Computed values

GLLB-SC gives beta-Ge3N4 in P63/m (+2.4% uniaxial strain along [0001]) a computed minimum direct band gap of 3.126 eV. r²SCAN+rVV10 gives cubic TiPbO₃ in Pm3̄m a directional harmonic mean hole mass ⟨1/mh*⟩⁻¹ of 0.440 mₑ. PBE+D3(BJ) predicts that ordered Zr₀.₅Ti₀.₅Se₂ in P2/m (+1.2% biaxial strain in the (100) plane) has a volume per atom of 22.8 A^3/atom. Experimentally, unstrained Zr0.5Ti0.5Se2 (P2/m) has a volume of 23.13 Å³/atom (diffraction). PBEsol predicts that pyrite-type ZnSe₂ (-1% uniaxial strain along [110]) has a computed minimum direct band gap of 0.785 eV. HSE06@PBE predicts that Zn₂NaBO₃F₂ in R32 (at 5 GPa) has a computed energy gap of 4.99 eV. PBEsol predicts that Al₂NP in P4̄m2 has a computed energy gap of 1.31 eV. PBEsol predicts that Mn₂OS in R3̄m (spins alternating (10-10) planes) has a net magnetic moment μ of 0.00 μB per atom. PBE predicts that NbSiC2 in P3m1 (+1.5% uniaxial strain along [1-100], other dimensions held) has a density of states N(E) averaged over approximately EF ± 0.2 eV of 0.228 states/eV per atom.